Calculated properties

Crystal & Symmetry & System & measured & Method & Remark & Result \\
\hline
rhombohedral RuIr$_{3}$O$_{8}$ & #148 & - & - & PBE & - & heat of formation -0.76 eV atom⁻¹ \\
monoclinic GaAlNP & #8 & ε$_{biax}$ = -1% in the (010) plane & - & PBE & - & volume per atom 15.3 A^3/atom \\
orthorhombic VPtNi & #44 & - & - & PBEsol & - & cell length a 2.653 angstrom; lattice parameter b 3.613 angstrom; c-axis lattice parameter 7.916 angstrom; mass per unit volume 13.34 g cm⁻³; mean nearest-neighbour distance 2.575 angstrom \\
monoclinic Ti$_{2}$NbN$_{3}$ & #12 & ordered C2/m structure with 44% unlike-atom pairs & - & LDA & - & heat of formation -1.94 eV atom⁻¹ \\
cubic Pb$_{4}$C$_{3}$Ge & #215 & - & - & PBE+D3(BJ) & - & heat of formation 1.30 eV atom⁻¹ \\
rhombohedral Pb$_{2}$TeS & #166 & - & - & PBEsol & without LO-TO splitting & highest Γ-point phonon frequency 170 1/cm \\
trigonal YScAlN$_{3}$ & #156 & - & - & PET-MAD-S 1.6 (machine-learned potential) & - & modulus of rigidity (Hill average) 121.9 GPa; VRH Young's modulus 300.8 GPa; elastic constant C$_{11}$ 356.7 GPa; elastic constant C$_{12}$ 124.2 GPa; elastic constant C$_{13}$ 78.63 GPa; elastic constant C$_{33}$ 422.7 GPa \\
Ga3AlN4 & P3m1 & - & Al0.25Ga0.75N (alloy): optical gap = 4.2 eV (film, nanostructure, 10 K, approximate absorption edge, waveguide layer in GaN quantum dot heterostructure, photoluminescence excitation) & HSE06@PBE & - & calculated E$_{g}$ 3.84 eV \\
trigonal MgZnO$_{2}$ & #156 & -2% axial strain in the [0001] direction & - & SevenNet-l3i5 (machine-learned potential) & - & energy relative to the unstrained structure 1.614 meV per atom; stress along the uniaxial loading direction (positive for tension) -1.997 GPa \\
antiperovskite Fe$_{3}$ZnC & - & - & - & PBE+D2 & - & calculated E$_{g}$ 0.00 eV \\
bromellite (BeO) & - & -3% axial strain in the [0001] direction & unstrained BeO (P63mc): volume = 6.90 Å³/atom (diffraction) & PBEsol & - & volume per atom 6.8 A^3/atom \\
trigonal Ge$_{2}$Si & #156 & - & - & r2SCAN & - & calculated E$_{g}$ 0.82 eV \\
orthorhombic Ti$_{2}$N$_{2}$O & #36 & - & - & r2SCAN & - & CBM effective mass 0.91 m_e \\
monoclinic Li$_{8}$SrCaB$_{4}$O$_{12}$ & #10 & under +3% shear between [001] and [010] & - & PBE & - & CBM effective mass 0.60 m_e \\
rhombohedral HfVCN & #160 & - & - & PBE & - & calculated E$_{g}$ 0.00 eV \\
berthierite (FeSb$_{2}$S$_{4}$) & - & -0.8% axial strain in the [100] direction & - & PBEsol & doubtful & energy relative to the unstrained structure 0.265 meV per atom; stress along the uniaxial loading direction (positive for tension) -0.570 GPa \\
MnFe2Al & I4/mmm & -1% biaxial strain in the (100) plane & - & PBEsol & - & volume per atom 10.8 A^3/atom \\
tetragonal GeSi$_{3}$ & #115 & ε$_{biax}$ = +3% in the (100) plane & - & LDA & - & lowest optical-branch frequency at the BZ center (negative for an imaginary mode) 130.5 1/cm \\
monoclinic HfZrGe$_{2}$O$_{8}$ & #3 & ε$_{biax}$ = +1% in the (100) plane & - & PBE & - & volume per atom 13.0 A^3/atom \\
GaAl2B3N6 & Cm & +1.5% uniaxial strain along [100] & - & SevenNet-0+D3(BJ) (machine-learned potential) & - & volume per atom 8.3 A^3/atom \\
ZnGeN2 & P3m1 & - & - & revPBE & - & total energy with respect to the Ima2 structure -214.7 meV per atom \\
monoclinic YGa$_{2}$AlN$_{4}$ & #10 & - & - & r²SCAN+rVV10 & - & Debye temperature from elastic constants 643.0 K \\
rock-salt HfC & - & - & Poisson's ratio = 0.18 (298 K), Debye temperature = 553 K (from elastic constants, per gram-atom basis, average or preferred value) & PBEsol & - & ν$_{VRH}$ 0.199; polycrystalline longitudinal sound velocity 6.307 km s⁻¹; transverse wave speed c$_{T}$ in a polycrystalline solid 3.869 km s⁻¹; Debye temperature from elastic constants 550.6 K \\
monoclinic AuCuSn$_{2}$ & #12 & -3% axial strain in the [001] direction & - & PBE & - & calculated E$_{g}$ 0.00 eV \\